DFT results

* In2GaAsPSb [Cm]: SOGGA minimum optical phonon frequency ω_min at the Γ point (imaginary modes negative) 43.40 cm-1
* Ta2CrIr [P4/mmm], at 4 GPa: r²SCAN cell parameter a 3.116 Å, c lattice constant 6.227 Å, volumetric mass density 16.64 g/cm3, average nearest-neighbor distance ⟨d_NN⟩ 2.672 Å, minimum distance from Ta to its nearest neighbors 2.646 Å, volumetric change -1.492 %
* tetragonal Ti3Co2Cu intermetallic [P4/mmm, #123], -1.5% equibiaxial strain in (001): EAM (force field) (remark: without LO-TO splitting) highest phonon wavenumber at q = 0 (without LO–TO splitting) 278 cm-1
* trigonal strontium silver telluride SrAg2Te2 [P-3m1, #164]: GGA-PBEsol (remark: doubtful: the cell is unstable against strain in DFT) single-crystal elastic constant C11 69.92 GPa, single-crystal elastic constant C12 39.49 GPa, single-crystal elastic constant C13 34.61 GPa, single-crystal elastic constant C33 68.33 GPa, single-crystal elastic constant C44 -17.40 GPa
* trigonal barium gallium silicide BaGa2Si2 [P-3m1, #164]: SCAN+rVV10 (remark: doubtful: it includes the strain energy of another functional's geometry) ΔH_f -0.23 eV per atom
* Ba2SeTe [P4/mmm]: GGA-PBEsol ΔH_f -1.88 eV per atom
* SnGe2O6 [Ima2]: r²SCAN (remark: without LO-TO splitting) highest phonon wavenumber at q = 0 (without LO–TO splitting) 958 cm-1
* wurtzite ZnS [P63mc], -2.4% uniaxial strain along [11-20]: GLLB-SC computed E_gap 3.62 eV [measured: unstrained ZnS (2H, P63mc): band gap 3.91 eV (2 K, gap at Gamma)]
* half-Heusler MgCuSb: MACE-MPA-0 (machine-learned potential) volume per atom 20.5 A^3/atom [measured: volume 19.55 Å³/atom (diffraction)]
* CaHfPt2 [P4/mmm]: GGA-PBEsol ΔH_f -0.98 eV per atom
* orthorhombic Al4Ga2P3As3 [Pmm2, #25]: DD-RSH-CAM computed minimum vertical band gap 2.215 eV
* trigonal ordered Ga0.875Al0.125S [P3m1, #156]: PBEsol+D3 volume per atom 21.0 A^3/atom